DFT results

At the HSE03 level, a neutral vacant Te site (Va_Te) (site 6 of 6) in BiSb3Te6 (space group Cm, monoclinic) (30-atom host supercell) shows a computed max. energy gap near EF of 0.419 eV and a computed HOMO-LUMO energy gap ΔEHL of 0.419 eV. In the lab, undoped BiSb3Te6 (alloy, R-3m) shows a band gap of 0.17 eV (FTIR absorption edge). At the r2SCAN level, the (1 0 0) facet of TaWMoSi6 (space group Fmm2, orthorhombic) (9.1 Å thick) shows a work function φ of 4.17 eV. At the PET-OMAD-S+D3(BJ) (machine-learned potential) level, monoclinic indium(II) selenide (remark: doubtful: it relaxed to a cell whose proportions differ from the given one's by over 8%) shows a ΔEf of -0.46 eV per atom. When InSe (rhombohedral, R3m) is measured, the formation enthalpy is -118 kJ/mol (298 K). According to PBEsol, the (0001) facet of vanadium digermanide (space group P6222, hexagonal) (8.8 Å thick) has a surface energy per unit area of 1.77 J/m2.